Computed values

formula, symmetry, case, measured, method, remark, result
MnAu2Zn, -, "(110) film, about 9 Å thick, with Pd for the outermost Au", -, GGA-PBEsol, -, vacuum work function 4.6 eV
Mo₂Si, "I4/mcm, No. 140", -, -, r²SCAN, -, density of electronic states g(E) within roughly 0.4 eV on either side of the Fermi level 0.691 states/eV per atom
Si₂CGe, "Pmc2₁, No. 26", "neutral Si vacancy (VSi) (site 3 of 4), 32-atom cell", -, r²SCAN, doubtful: a label or description may not fit the structure that was computed, mean radial displacement of the defect's first coordination shell (positive outward) 0.343 Å
CaPtAl, P-62m, "(10-10) surface, 11.8 Å film", -, MS1, -, vacuum work function 2.6 eV
TaWN₂, "Cmc2₁, No. 36", "(110) face, 8.1 Å film", -, r²SCAN, -, density of electronic states g(E) within roughly 0.2 eV on either side of the Fermi level 0.365 states/eV per atom
Ca3TaN3, Cmcm, "neutral Ca vacancy (4-fold site), 28-atom cell", -, r²SCAN, -, mean radial displacement of the defect's first coordination shell (positive outward) 0.203 Å; maximum change in position of a host atom 0.468 Å
Ta₃AsP₂, "P6̄m2, No. 187", "(112̄0) face, 5.0 Å film", -, GGA-PBEsol, -, vacuum work function 4.5 eV
TlHClBr, "Cm, No. 8", -, -, GGA-PBEsol, without LO-TO splitting, highest phonon wavenumber at q = 0 (without LO–TO splitting) 1573 cm-1
SrAg₂Zn, "R3m, No. 160", "(112̄0) face, 4.5 Å film", -, r²SCAN, -, vacuum work function 3.5 eV
Hf₂ZrInC, "P4/mmm, No. 123", "neutral interstitial H (Hᵢ), 30-atom cell", -, GGA-PBEsol, -, density of electronic states g(E) within roughly 0.4 eV on either side of the Fermi level 0.487 states/eV per atom
pyrochlore scandium pyrosilicate, -, -, Sc2Si2O7 (C2/m): volume 11.47 Å³/atom (diffraction), SevenNet-l3i5 (machine-learned potential), -, average volume per atom 9 Å³ per atom
BaNbP2O8, C2/m, "Cl substituting for O (site 2 of 3), 1 in 24", -, SCAN+rVV10, doubtful: it includes the strain energy of another functional's geometry, energy of substitution 4.0 eV
Zr₃Ta₅C₈, "Cm, No. 8", "neutral interstitial O (Oᵢ), 48-atom cell, from the pure elements", -, GGA-PBEsol, -, defect formation enthalpy ΔHf 1.1 eV
Ru5NiPt2, C2/m, -, -, r²SCAN, -, mean interatomic distance between platinum and its 12 nearest neighbouring atoms 2.684 Å; mean interatomic distance between nickel and its 12 nearest neighbouring atoms 2.684 Å
Ir₅Pt, "Cmmm, No. 65", -, -, GGA-PBEsol, -, average volume per atom 14 Å³ per atom
SrPdP, "I4₁md, No. 109", -, -, GGA-PBEsol, -, average volume per atom 21 Å³ per atom